Simulation summary

GGA-PBEsol run on D03 Fe3Ga (Fm-3m), +2.25% shear strain between [001] and [110] finished: net magnetization = 1.47 μB/atom
r2SCAN+D4 run on matlockite-type BaFCl (P4/nmm), +1.2% shear deformation between [001] and [110] finished: lowest zone-center optical phonon frequency (negative if imaginary) = 82.40 1/cm, average high-frequency dielectric constant = 2.828, isotropically averaged refractive index n(λ → ∞) = 1.682 [observed: unstrained BaFCl (tetragonal, P4/nmm): refractive index 1.64 (single value)]
LAK run on MoRuAg (I4mm) finished: cell volume per atom = 17.0 Å³ per atom
GW (G0W0@PBE) run on YAlN2 (P3m1) finished: calculated energy gap = 2.70 eV
r2SCAN meta-GGA run on ordered Mg0.5Hg0.5SnAsP (C2) finished: electron band mass = 0.05 m_0
GGA-PBEsol run on Sr2Cu3Sn (R-3m) finished: near-Fermi-level density of states (DOS, window half-width ≈ 0.2 eV) = 0.480 states/eV per atom, arithmetic mean of the Voigt and Reuss shear moduli = 26.78 GPa, VRH-averaged elastic modulus E = 69.60 GPa, elastic stiffness coefficient c11 = 94.73 GPa, elastic stiffness coefficient c12 = 33.60 GPa, elastic stiffness coefficient c13 = 41.87 GPa
SOGGA run on DyYV2O8 (I-4m2) finished: highest spin magnetic moment among all atomic sites = 4.853 Bohr magnetons, energy relative to the composition-weighted average of YVO4 and DyVO4 in their I41/amd forms = -0.914 meV per atom
GGA-PBEsol run on Nb5RuCN5 (P3m1) finished: formation energy per atom = -0.78 eV atom⁻¹
MS0 run on CaAg2Se2 (I4/mmm), with the lattice vectors of SrAg2Se2 finished: calculated minimum direct band gap = 0.644 eV
r2SCAN meta-GGA run on Sc2GaSi2 (P4/mbm) finished: formation energy per atom = -0.70 eV atom⁻¹
DFT-LDA run on Ag2CdSiS4 (I-42m) finished: calculated energy gap = 0.74 eV [observed: Ag2CdSiS4 (Pmn21): band gap 2.56 eV (powder, diffuse reflectance)]
r2SCAN meta-GGA run on La2Ag3AuSi4 (C222) finished: lowest zone-center optical phonon frequency (negative if imaginary) = 70.92 1/cm
r2SCAN+rVV10 run on TiAl3 (Fmmm) finished: near-Fermi-level density of states (DOS, window half-width ≈ 0.4 eV) = 0.428 states/eV per atom
r2SCAN meta-GGA run on ordered Si0.5Ge0.125Sn0.375 (Pmm2) finished: lowest zone-center optical phonon frequency (negative if imaginary) = 68.90 1/cm
GGA-PBEsol run on MnPd5P (P4/mmm), with the lattice vectors of MnNi5P (remark: without LO-TO splitting) finished: top zone-centre optical mode = 554 1/cm
vdW-DF run on SrLuPt2Ga2 (P-3m1) (remark: doubtful: it includes the strain energy of another functional's geometry) finished: formation energy per atom = -0.98 eV atom⁻¹
PET-MAD-S 1.6 (machine-learned potential) run on Ca2Zn4Si3Ge (Amm2) finished: maximum phonon frequency at Γ (simulation cell) = 424.8 1/cm
r2SCAN meta-GGA run on Li2AuAs (Cmcm) finished: formation energy per atom = -0.64 eV atom⁻¹
rev-vdW-DF2 run on Ca3SeC3 (P-6m2), uniaxially strained by -0.75% along [0001] finished: strain energy Es = 0.411 meV per atom, uniaxial stress (tension positive) = -0.968 GPa
GGA-PBEsol run on CdPbGeO4 (Pmc2_1), with the lattice vectors of CdSnGeO4 finished: lowest zone-center optical phonon frequency (negative if imaginary) = 59.33 1/cm
r2SCAN meta-GGA run on ordered Rb0.5Li0.5Br (P4/nmm) finished: cell volume per atom = 30.9 Å³ per atom [observed: Rb0.5Li0.5Br (Cmcm): volume 31.56 Å³/atom (diffraction)]
MS-PBEl run on B31 NiSi finished: cell volume per atom = 11.8 Å³ per atom [observed: volume 12.10 Å³/atom (diffraction)]
MS-PBEl run on ordered GaSb0.75P0.25 (P-43m) finished: formation energy per atom = -0.16 eV atom⁻¹
HISS run on TiNi5P (P4/mmm) (remark: without LO-TO splitting) finished: top zone-centre optical mode = 396 1/cm
r2SCAN meta-GGA run on Zn3SSeTe (Imm2) (remark: without LO-TO splitting) finished: top zone-centre optical mode = 281 1/cm
SevenNet-0 (machine-learned potential) run on BaBiS3 (Imma) finished: cell volume per atom = 29.2 Å³ per atom
rVV10 run on LaH2I (R-3m) finished: lowest zone-center optical phonon frequency (negative if imaginary) = 36.60 1/cm
r2SCAN0 run on C3IN (P21/m), at 3 GPa finished: calculated energy gap = 4.48 eV
r2SCAN meta-GGA run on NbAs2 (C2/m), +3% biaxial strain in the (100) plane, other dimensions held finished: calculated energy gap = 0.00 eV [observed: unstrained NbAs2 (C2/m): band gap 0 eV (a metal, no gap)]
PET-MAD-S 1.6 (machine-learned potential) run on In2GaAl2N5 (I-4m2) (remark: without LO-TO splitting) finished: top zone-centre optical mode = 740 1/cm
r2SCAN+D3(BJ) run on BiOF (P3m1) finished: cell volume per atom = 16.6 Å³ per atom [observed: BiOF (P4/nmm): volume 14.66 Å³/atom (diffraction)]
HSE06 hybrid DFT run on Al4BAs3Sb2 (R3m) (remark: doubtful: it includes the strain energy of another functional's geometry) finished: formation energy per atom = -0.16 eV atom⁻¹